First-principles data

Mn2CrCGe (I4/mcm, tetragonal), (100) slab, 5.2 Å film / HSE03 / computed band gap 0.00 eV
Ca2IrPd3Ga4 (P-4m2), neutral Ir interstitial, 30-atom cell, from the pure elements / r2SCAN+SOC (remark: doubtful: it includes the strain energy of another functional's geometry) / defect formation energy 1.00 eV
HfTaNb2S8 (C2/m, monoclinic), two-dimensional crystal, 1 layer / HSE06+D3(BJ) / work function 5.59 eV
Hf2Au3 (I4/mmm), (110) surface, 7.3 Å film / r2SCAN / density of states within about 0.2 eV of the Fermi level 0.770 states/eV per atom
Hf2VZn (P4/mmm, tetragonal), (110) slab, 11.6 Å film / PET-OMat-S (machine-learned potential) / surface energy 1.69 J/m²
Au3Ag2In3 (C2/m, monoclinic), neutral native Ag interstitial (Ag_{i}), 24-atom cell / HSE06 / density of states within about 0.4 eV of the Fermi level 0.248 states/eV per atom
Cu2Sb2Se5, neutral Se-on-Cu antisite in a sheet, 36-atom cell / vdW-DF / density of states within about 0.4 eV of the Fermi level 0.510 states/eV per atom
scheelite-type lithium lutetium fluoride / r2SCAN / volume 11.4 Å³ per atom
HfNbTi3C5 (R3m, rhombohedral), neutral H at an interstitial site (H_{i}), 40-atom cell / r2SCAN / largest shift of a host atom 0.073 Å
V4InGaC2 (P-6m2, hexagonal), (11-20) slab, 7.4 Å film / HSEsol / density of states within about 0.2 eV of the Fermi level 0.418 states/eV per atom
aluminum sulfide (I41md, tetragonal), Sb on the S site (Sb_{S}) (3-fold site), 1 in 24 / HSE06 / computed widest gap near the Fermi level 1.462 eV / computed gap between filled and empty levels 1.183 eV / net spin moment of the cell 1 μB / largest spin moment on one atom 0.327 μB [experiment: undoped Al2S3 (wurtzite): band gap 4.1 eV (298 K)]
Fe3SnGe (R-3m) / PET-OMat-S (machine-learned potential) / shear modulus (Hill average) 54.78 GPa / Young's modulus (Hill average) 140.3 GPa / elastic constant C11 202.5 GPa / elastic constant C12 99.85 GPa / elastic constant C13 44.84 GPa / elastic constant C33 184.3 GPa
VW4CN4 (P3m1), neutral N-on-C antisite, 40-atom cell / r2SCAN (remark: doubtful: the cells may differ in a second way, such as a distortion that only some of them made, so their differences needn't come from the stated change) / largest shift of a host atom 0.102 Å
CaAu2GaAl (P4/nmm, tetragonal), (100) slab, 6.5 Å film / HSE06 / work function 3.91 eV
GeTiSe3 (R-3, rhombohedral), two-dimensional crystal, 2 layers / HSE06 / ionization potential 5.41 eV
Sr2ScTiO6 (C2/m, monoclinic) / r2SCAN / spin polarisation near the Fermi level -54.67 % / largest spin moment on one atom 0.180 μB
tetra-auricupride (AuCu), Pt on the Cu site (Pt_{Cu}), 1 in 16 / r2SCAN / substitution energy 0.09 eV
Sc5Ag4Al (P4/mmm, tetragonal), (110) slab, 9.6 Å film / HSE06 (remark: doubtful: it includes the strain energy of another functional's geometry) / surface energy 1.28 J/m²
MgB4 (Pnma), Bi substituting for Mg, 1 in 8 / HSE06 / computed gap between filled and empty levels 0.000 eV
Na2LiScCl6 (R3, rhombohedral), neutral vacant Cl site (Va_{Cl}) (site 2 of 2), 40-atom cell / r2SCAN / mean outward shift of the defect site's first shell of neighbours 0.102 Å / largest shift of a host atom 0.364 Å
SrLaCoH6 (F-43m, cubic), Fe on the Co site (Fe_{Co}), 1 in 8 / r2SCAN / density of states within about 0.4 eV of the Fermi level 0.110 states/eV per atom / spin polarisation near the Fermi level 16.69 % / net spin moment of the cell 15 μB / largest spin moment on one atom 1.461 μB
SrSn2Te3 (P-3m1, trigonal), (11-20) slab, 4.5 Å film / PBEsol / electron affinity 2.93 eV
cadmium germanium phosphide chalcopyrite, Au on the Ge site (Au_{Ge}), 1 in 10 / PET-MAD-S 1.6+D3(BJ) (machine-learned potential) / substitution energy 1.81 eV
ZrTaC2 (P4/nmm, tetragonal), (100) slab, 4.8 Å film / PET-MAD-S 1.6 (machine-learned potential) / surface energy 3.66 J/m²
Sn3Ge9Si2 (P1), neutral Ge vacancy (site 4 of 9), 28-atom cell / PBEsol / density of states within about 0.4 eV of the Fermi level 0.220 states/eV per atom
IrRuRh3Pt2 (Cm, monoclinic) / LDA / density of states within about 0.4 eV of the Fermi level 1.292 states/eV per atom
TiAu2 (I4/mmm, tetragonal) / r2SCAN / volume 16.9 Å³ per atom [experiment: volume 16.74 Å³/atom (diffraction)]
AsP3 (Cm, monoclinic), two-dimensional crystal, 1 layer / rVV10 / computed smallest direct gap 1.871 eV
CaZnAl (Imm2), (100) surface, 4.5 Å film / r2SCAN (remark: doubtful) / density of states within about 0.2 eV of the Fermi level 0.556 states/eV per atom
rutile vanadium dioxide (P42/mnm, tetragonal), Ti on the vanadium site (Ti_{V}), 1 in 8 / PBEsol / density of states within about 0.4 eV of the Fermi level 0.499 states/eV per atom / spin polarisation near the Fermi level 71.85 % / net spin moment of the cell 6.982 μB / largest spin moment on one atom 0.917 μB
Zr3Pd5 (P4/mmm, tetragonal), (110) slab, 9.7 Å film / r2SCAN / work function 4.07 eV
Zr2TiS4Se2 (Cm) / EV93 (remark: doubtful) / mean electron mass 0.75 electron masses